{"compound": "AgScHfO₄", "space_group": "Pmc2₁, No. 26", "system": "(010) face", "method": "r2SCAN meta-GGA", "surface energy [J/m2]": 0.79}
{"compound": "ordered TiGe₀.₅Si₁.₅", "space_group": "Amm2, No. 38", "system": "(104) face", "method": "r2SCAN meta-GGA", "surface energy [J/m2]": 1.47}
{"compound": "Pt₂Sb₃Te", "space_group": "P2₁, No. 4", "system": "temperature: 1200", "method": "PET-MAD, by classical dynamics", "mean linear thermal expansion from 300 K to 1200 K in dynamics under a universal potential [10⁻⁶/K]": 9.6}
{"compound": "Zr₈Pb₅C₆", "space_group": "P2/m, No. 10", "system": "temperature: 1200", "method": "PET-MAD corrected by r2SCAN, by classical dynamics at 300 K", "linear thermal expansion at 300 K in dynamics under a potential corrected by DFT [10⁻⁶/K]": 11.0}
{"compound": "Sr2P7Br", "space_group": "P213", "system": "(310) surface", "method": "r2SCAN meta-GGA", "remark": "perhaps lowered by a distortion", "surface energy [J/m2]": 0.33}
{"compound": "HgSnAs2", "space_group": "I-42d", "method": "r2SCAN+rVV10", "formation energy [eV/atom]": -0.04}
{"compound": "PbO₂ (lead dioxide)", "space_group": "Pbcn, No. 60", "method": "r2SCAN meta-GGA", "formation energy [eV/atom]": -0.96, "lab value": "PbO2 (tetragonal, P42/mnm): formation enthalpy -276.6 kJ/mol (293 K)"}
{"compound": "ilmenite magnesium metastannate", "method": "HSE06 hybrid DFT", "calculated least direct gap [eV]": 4.73, "calculated band gap with spin-orbit coupling [eV]": 4.51, "lab value": "MgSnO3 (phase not stated): optical gap 3.38 eV (film, direct allowed, spray-deposited from 1:1 Mg:Sn solution, annealed at 500 C, Tauc plot)"}
{"compound": "4H-gallium arsenide", "space_group": "P6₃mc, No. 186", "method": "DFT-LDA", "bulk modulus [GPa]": 74, "lab value": "GaAs (F-43m): bulk modulus 74.8 GPa"}
{"compound": "Ta₃B₂C₂", "space_group": "R3̄m, No. 166", "method": "r2SCAN meta-GGA", "volume [Å³/atom]": 10.2}
{"compound": "Th₃W₄N₁₂", "space_group": "Amm2, No. 38", "method": "r2SCAN meta-GGA", "net magnetic moment [μB/atom]": 0.00}
{"compound": "Co₂AlTe", "space_group": "I4/mmm, No. 139", "method": "r2SCAN meta-GGA", "net magnetic moment [μB/atom]": 0.00}